First-principles data

c-boron monophosphide, -1% uniaxial strain along [110] by GFN1-xTB (tight binding) -> volume per atom 11.9 Å³ per atom; vs experiment: unstrained BP (F-43m): volume = 11.68 Å³/atom (diffraction)
Mo₃VS₇Se in P3m1, -0.5% biaxial strain in the (0001) plane by rev-vdW-DF2 -> strain along the (0001) plane normal 0.221 %
AuCoPO₄ in Cmcm by PBE+U -> magnetization M 0.00 μB/atom
Cu₂CdPbTe₄ in I4̄2m by PET-OMat-S (machine-learned potential) -> isotropic shear modulus μ (Hill approximation) 13.29 GPa, modulus of elasticity (Hill average) 36.03 GPa, C11 53.17 GPa, C12 35.19 GPa, C13 36.41 GPa, C33 52.82 GPa
Hf₂N₂O in P2/c by SevenNet-l3i5+D3(BJ) (machine-learned potential) -> enthalpy of formation -2.28 eV per atom
Ta₂NbSi₆ in C222, +2% biaxial strain in the (001) plane by DFT-r2SCAN -> volume per atom 14.9 Å³ per atom
Pt₂CuAl in P4/mmm, +3% uniaxial strain along [110], other dimensions held by DFT (LDA) -> average DOS within approximately ±0.2 eV of the Fermi level 0.183 states/eV per atom, average Fermi velocity 6.091 10⁵ m/s, energy difference ΔE with respect to the unstrained lattice 11.58 meV atom⁻¹
Mo4Te3 in R-3m by PBE+D3(BJ) -> enthalpy of formation 0.34 eV per atom
beta-trisilicon tetranitride, at 20 GPa by DFT-PBEsol -> lowest zone-center optical phonon frequency (negative if imaginary) 155.7 cm-1, mean electronic dielectric constant ε_∞ 4.223; vs experiment: Si3N4 (P63/m) at ambient pressure: electronic permittivity = 4
Mg₂ZnO₃ in P3̄m1, -3.6% uniaxial strain along [0001] by DFT-PBE -> total (electronic + ionic) dielectric constant 14.2
Cd₃S₂Se in P3m1, -1% biaxial strain in the (0001) plane by DFT-PBE -> lowest zone-center optical phonon frequency (negative if imaginary) 34.18 cm-1
LiAg₃Cl₂Br₂ in P4mm by PW91 -> direction-averaged hole mass m_h (harmonic mean) 0.567 m_0
ScSi₂TaO₈ in I4̄m2, +2% uniaxial strain along [001] by MACE-MPA-0+D3(BJ) (machine-learned potential) -> energy difference ΔE with respect to the unstrained lattice 4.852 meV atom⁻¹, applied uniaxial stress (σ > 0 for tension) 7.235 GPa
CoZn3Cr8O16 in C222 by PBE+U -> magnetization M 0.11 μB/atom
GeSSe in P3m1 by PBE+D3 -> volume per atom 21.6 Å³ per atom
VPt₃Te₈ in P2/m by DFT-PBE (remark: doubtful: it includes the strain energy of another functional's geometry) -> enthalpy of formation -0.33 eV per atom
AuCl (aurous chloride), two-dimensional crystal, +1% biaxial strain in its plane by PBE+D3 -> electron effective mass 2.57 m_0
HgZnTe2 in P63mc by DFT-PBEsol -> C44 15.36 GPa, Poisson's ratio (Voigt–Reuss–Hill average) 0.331, longitudinal wave speed c_L in a polycrystal 3.114 km/s, polycrystalline transverse sound velocity 1.566 km/s, elastic Debye temperature θ_D 166.2 K
WReSe₄ in Cm by PBE+D3(BJ) -> shortest Re–neighbor distance in the first coordination shell 2.493 Å, distance from Re to its farthest first-shell neighbor 2.537 Å
Ta₅CrC₆ in C2/m by optB88-vdW -> enthalpy of formation -0.59 eV per atom
ZrI₄ (zirconium(IV) iodide) in P4̄3m, +2% biaxial strain in the (001) plane, other dimensions held by rev-vdW-DF2 (remark: doubtful) -> electron effective mass 1.86 m_0
Al₄Te₂SeS in P3m1 by PET-OMAD-S+D3(BJ) (machine-learned potential) -> bulk modulus B 35 GPa
HfSiO₄ (hafnium(IV) silicate) in P2₁, -3% biaxial strain in the (001) plane, other dimensions held by B3LYP+D3(BJ) -> computed minimum vertical band gap 6.612 eV
ordered W₀.₅Mo₀.₅Te₂ in P2₁/m, +1.6% biaxial strain in the (001) plane, other dimensions held by DFT-PBEsol -> average DOS within approximately ±0.4 eV of the Fermi level 0.351 states/eV per atom